DFT results

BaNb₂O₆ (barium metaniobate) (#55)
functional: hybrid DFT (HSE06)
high-frequency dielectric constant: 4.50
frequency of the softest optical mode at the Brillouin-zone center: -23 cm-1
highest zone-centre vibrational frequency including the LO shift: 868 cm-1

tetragonal LiMnO2 (I41/amd)
functional: DFT (r2SCAN)
volume per atom: 9.2 Å³/atom
measured: volume = 9.22 Å³/atom (diffraction)

MgTi₂O₄ (#88)
functional: r²SCAN+U
ΔH_f: -3.13 eV per atom

MnIrO4 (I41md)
functional: Boltzmann equation in r²SCAN
relative coherence contribution to the lattice thermal conductivity at room temperature (BTE, r2SCAN): 0.54 %
mean fractional phonon linewidth ⟨Γ/ω⟩ at room temperature from r²SCAN: 0.5 %

Ag₂CdGeS₄ (#31)
functional: DFT (r2SCAN)
theoretical density: 4.77 g cm⁻³
energy above the convex hull of competing phases: -10 meV per atom
E_coh per atom: 3.24 eV per atom
measured: density = 4.8334 g/cm³ (orthorhombic, Pmn2_1, X-ray density)

Ti₄C₃S (#194)
functional: r²SCAN+rVV10
B_0: 223 GPa

Ag2GeSeS2 (Cmc21)
functional: HSE06+D3
volume per atom: 22.6 Å³/atom

Mg₃BN₃ (magnesium boronitride) (#185), non-spin-polarized
functional: DFT (r2SCAN)
computed E_g (direct): 1.79 eV

CaY₂Se₂S₂ (#62)
functional: DD-RSH-CAM with spin-orbit coupling
computed minimum direct energy gap less the fundamental gap with the dielectric-dependent range-separated hybrid DD-RSH-CAM: 0.00 eV

Hf₄ZnC₂N (#194)
functional: DFT (r2SCAN)
theoretical density: 12.04 g cm⁻³
energy above the convex hull of competing phases: 57 meV per atom
DOS at E_F: 0.36 per eV per atom

Co₃Al₂Si (#164), (0001)-oriented surface
functional: DFT (r2SCAN)
γ_surf: 2.38 J/m2

Ti₃Nb₃Sn₂ (#155)
functional: DFT (r2SCAN)
computed bandgap energy: 0.00 eV